DFT results

[SevenNet-l3i5 (machine-learned potential)] intermetallic Fe2Pt3Ni3 (space group P-4m2), neutral vacant Fe site (next to 4 Ni and 8 Pt), 32-atom host supercell, chemical potentials taken from the elemental phases: formation energy = 1.17 eV
[r²SCAN+rVV10] SnCSi (space group P3m1): formation energy = 0.45 eV per atom
[MACE-MPA-0 (machine-learned potential)] PtSSe (space group P21/m) (remark: doubtful: it includes the strain energy of another functional's geometry): formation energy = -0.31 eV per atom
[MACE-MPA-0 (machine-learned potential)] SbNbSe4 (space group P2/m), sheet, 1 layer (remark: doubtful: it includes the strain energy of another functional's geometry): formation energy = -0.47 eV per atom
[WC] ordered Sr0.5Ca0.5WO4 (space group I-4), vanadium atom occupying a W lattice site (site 1 of 2), 1 of 4 replaced: net spin moment of the cell = 1 μB, largest spin moment on one atom = 0.183 μB
[r2SCAN] LaRhAs (space group I41md): density of states within about 0.4 eV of the Fermi level = 0.545 states/eV per atom
[PBE] BaCu3Ga4 (space group P4/mmm), Co substituting for Cu (8-fold site), 8.33% Co: lattice constant a = 4.307 Å, lattice constant c = 8.294 Å, mean distance from the doped site to its 8 nearest neighbours = 2.486 Å, change in volume per atom = -1.063 %
[PET-OMat-S (machine-learned potential)] ordered HfTe1.5S1.5, Se atom occupying a Te lattice site (site 3 of 3) in a sheet, +1% in-plane biaxial strain, 1 in 12 substituted: substitution energy = -0.51 eV
[PET-MAD-S 1.6+D3(BJ) (machine-learned potential)] ZnGeBr6 (space group R3), free-standing 2D crystal, number of layers: 2: cleavage energy = 0.22 J/m²
[PBE] TaSiC2 (space group P3m1): density of states within about 0.4 eV of the Fermi level = 0.352 states/eV per atom
[PBEsol] zirconium titanium nitride (ZrTi2N3) (space group Immm), (010) surface, 8.8 Å slab: density of states at the Fermi level = 0.477 states/eV per atom
[PET-OMAD-S (machine-learned potential)] hafnium monophosphide (space group Fm-3m): volume = 17.4 Å³ per atom
[PET-OMat-S+D3(BJ) (machine-learned potential)] WSSe (space group R3m), free-standing 2D crystal, number of layers: 2: cleavage energy = 0.58 J/m²
[r2SCAN] scandium gallium aluminum phosphide (ScGaAl2P4) (space group P4/mmm), (110) surface, 7.7 Å slab: work function = 4.70 eV
[rev-vdW-DF2] ordered In0.5Ga0.5Se (space group P-3m1): formation energy = -0.50 eV per atom
[PBE] lanthanum hafnium tungsten oxide (La2HfWO8) (space group Pc), neutral vacant La site (site 1 of 2), cell size N_atoms = 24: net spin moment of the cell = 2.998 μB, largest spin moment on one atom = 0.540 μB
[r2SCAN] C11b Cr2Al (space group I4/mmm), (100) surface, 4.4 Å slab (remark: doubtful): work function = 4.00 eV
[B3LYP+D3(BJ)] delafossite copper(I) gallium oxide, (11-20) surface, 8.9 Å slab: calculated band gap = 2.48 eV [measured: bulk CuGaO2 (R-3m): band gap 2.55 eV (powder, optical absorption)]
[r2SCAN] intermetallic Ru2Ir5Co5 (space group P3m1), Pt atom occupying an Ir lattice site (site 1 of 5), dopant: Pt, 6.67%: density of states within about 0.4 eV of the Fermi level = 0.953 states/eV per atom, spin polarisation near the Fermi level = -7.62 %, net spin moment of the cell = 32.03 μB, largest spin moment on one atom = 2.098 μB
[PBEsol] Ga3P2As (space group Cm), (010) surface, 17.5 Å slab: ionization potential = 5.12 eV
[EAM (force field)] AgCuAl (space group I4mm), (100) surface, 4.7 Å film: surface energy = 1.27 J/m²
[PBE+D3(BJ)] ordered Mg0.25Cd0.75O (space group Amm2), (010) surface, 8.7 Å slab: electron affinity = 5.27 eV
[PET-OMat-S (machine-learned potential)] TaS2 (space group R-3m), sheet, 1 layer (remark: doubtful: it includes the strain energy of another functional's geometry): formation energy = -1.04 eV per atom
[r2SCAN] beta-trisilicon tetranitride (space group P63/m), C atom occupying a N lattice site (site 1 of 2), dopant: C, 6.25%: net spin moment of the cell = 1 μB, largest spin moment on one atom = 0.391 μB
[PBEsol] Bi3Sb3Se3Te2S4, free-standing 2D crystal: formation energy = -0.25 eV per atom
[PBEsol] lanthanum yttrium niobium oxide (La3Y3Nb2O14) (space group Pm): hole mass (harmonic mean over directions) = 1.873 m_e
[PBEsol] hafnium molybdenum nitride (HfMoN2) (space group P-6m2), neutral Hf-on-Mo antisite, cell size N_atoms = 36: mean outward shift of the defect site's first shell of neighbours = 0.041 Å, largest shift of a host atom = 0.042 Å
[PBEsol] SnSi4C3Ge2 (space group I-4m2), (100) surface, 6.9 Å slab: density of states within about 0.2 eV of the Fermi level = 0.224 states/eV per atom
[r²SCAN+D3(BJ)] ordered MoS0.25Se1.75 (space group P3m1), Al atom occupying a Mo lattice site (site 2 of 4), 1 of 12 replaced: lattice constant a = 3.306 Å, lattice constant c = 25.75 Å, mean distance from the doped site to its 6 nearest neighbours = 2.553 Å, change in volume per atom = 0.967 %
[PET-OMat-S (machine-learned potential)] FeCoPtPdNi8 (space group Pm): formation energy = -0.03 eV per atom
[LDA] NaLiTa2O6 (space group R3): hole mass (harmonic mean over directions) = 2.424 m_e
[PBEsol0] ordered Hf0.5Ti0.5Si0.5Ge0.5Te4, free-standing 2D crystal (remark: doubtful): electron affinity = 3.68 eV